First-principles data

| Formula | Symmetry | Case | Theory | Volume [Å3/atom] | expt. |
|---|---|---|---|---|---|
| Pb3SnTi2O9 | Cm | - | DFT-PBEsol | 12.8 | - |
| ZrNb2CN2 | P3m1 | - | PET-OMAD-S (machine-learned potential) | 11.1 | - |
| dicobalt silicide | P6_3/mmc | at 6 gigapascals | GFN1-xTB (tight binding) | 10.6 | Co2Si (Pnma) at ambient pressure: volume = 10.89 Å³/atom (diffraction) |
| Bi2Sb2S3Te3 | Cm | - | PBE+D3(BJ) | 28.6 | - |
| tungsten disulfide | P6_3/mmc | +2.4% equibiaxial strain in (0001) | DFT (LDA) | 17.7 | unstrained WS2 (P63/mmc): volume = 17.68 Å³/atom (diffraction) |
| cubic hafnia | - | - | DFT-PBEsol | 10.6 | volume = 11.15 Å³/atom (diffraction) |
| SnSeTe | P3m1 | - | rev-vdW-DF2 | 27.9 | - |
| In2SeS | Cm | - | PBE+D3(BJ) | 27.7 | - |
| Ga2InBi3 | P-3m1 | - | DFT-PBEsol | 26.2 | - |
| Na3Cl2I | P-3m1 | - | PET-MAD-S 1.6 (machine-learned potential) | 25.5 | - |
| Cu2Cr3SbO8 | R-3m | - | PBE+U | 11.5 | - |
| Al4N2AsSb | P-42m | - | PET-OMAD-S (machine-learned potential) | 16.5 | - |
| InAl3As3Sb | Ima2 | - | LAK | 26.7 | - |
| TaGe | I-4m2 | - | DFT-PBEsol | 17.5 | - |
| Na2AgScF6 | Fm-3m | - | DFT-PBEsol | 16.2 | - |
| ZrZnP | P-62m | - | SevenNet-l3i5 (machine-learned potential) | 16.5 | - |
| K2NiF4-type Ca2SiO4 | I4/mmm | - | DFT-PBEsol | 10.5 | Ca2SiO4 (P21/c): volume = 14.02 Å³/atom (298 K, diffraction) |
| yttria | P2_1/m | +0.75% equibiaxial strain in (010) | DFT-PBEsol | 13.6 | unstrained Y2O3 (Ia-3): volume = 14.87 Å³/atom (diffraction) |
| tin ditelluride | Fd-3m | -3% equibiaxial strain in (001) | PET-MAD-S 1.6 (machine-learned potential) | 32.7 | - |
| Cd2ZnTe3 | P3m1 | P3m1 ordering, 17% unlike pairs | bond-order (force field) | 31.8 | - |
| Ti3NiSi4 | Pmc2_1 | +1% equibiaxial strain in (001) | rSCAN | 14.3 | - |
| La2GaAlO6 | C2/m | - | DFT (LDA) | 11.0 | - |
| aluminum arsenide | - | -1% [111] uniaxial strain | DFT-PBE | 23.4 | unstrained AlAs (F-43m): volume = 22.67 Å³/atom (diffraction) |
| PbTiO2S | Pmm2 | - | rev-vdW-DF2 | 16.4 | - |